DFT results

Compound, Symmetry, System, lab value, Theory, Remark, Result
Ba2LuBiO6, C2/m, -, -, PBEsol, doubtful, hole conductivity effective mass (directional harmonic mean) 1.090 m_0
Cd6 Mo1, Fm-3m, -, -, PET-OMat-S (machine-learned potential), -, cell volume per atom 22.1 A^3/atom
Al1 Co2 Zr1, Pm-3m, -, -, PBEsol+DMFT, -, highest long-lived on-site d-electron moment in the paramagnetic (PM) phase 0.322 Bohr magnetons; largest equal-time local magnetic moment of any d shell 1.421 Bohr magnetons; quasi-particle mass in units of the bare band mass 1.517
indium monoselenide (InSe), Pnnm, -, "InSe (rhombohedral, R3m): smallest direct gap 1.35 eV", HSE06, -, "theoretical direct gap E_g,dir 1.747 eV; median energy of optical transitions 3.834 eV"
Ag1 Co3 In2 Ni2, R3m, -, -, r2SCAN+rVV10, -, DOS near E_F (about ±0.2 eV) 0.739 states/eV per atom; spin polarisation in the vicinity of the Fermi level -60.26 %; highest spin magnetic moment among all atomic sites 1.842 Bohr magnetons
Br2 Cl4 Te1 Tl2, I4/mmm, -, -, LDA, without LO-TO splitting, top zone-centre optical mode 293 cm-1
zirconium triselenide (ZrSe₃), P2₁/m, +1.6% uniaxial strain parallel to [001], -, LDA, -, "theoretical direct gap E_g,dir 0.557 eV"
YNi2O6, P-31m, -, -, PBEsol, -, cell volume per atom 10.8 A^3/atom
Ge3 S4 Se1 Te1, -, sheet, -, rSCAN, doubtful, electron affinity χ 5.57 eV
In2GaP2As, Immm, at 10 GPa, -, LDA, -, DOS near E_F (about ±0.2 eV) 0.473 states/eV per atom
double perovskite strontium aluminum tantalate, -, -, -, LDA, -, electron effective mass m* 0.74 m_0
NiAs-type titanium monotelluride, P6₃/mmc, -, volume 20.34 Å³/atom (diffraction), HSE06, -, cell volume per atom 20.6 A^3/atom
Nb2 Ni1, P4/nmm, -, -, r2SCAN, -, DOS near E_F (about ±0.2 eV) 0.927 states/eV per atom
Hf1 O5 Se1 Zr1, Pm, -, -, r2SCAN+D3(BJ), -, cell volume per atom 13.2 A^3/atom
Au1 In2, Pnma, "(100) biaxial strain, ε = +0.8%", unstrained Au1 In2 (Fm-3m): volume 22.91 Å³/atom (diffraction), PBEsol, -, cell volume per atom 21.9 A^3/atom
SrAlGeH, P3m1, +1% biaxial strain in the (10-10) plane, -, PBEsol, -, theoretical bandgap energy 0.46 eV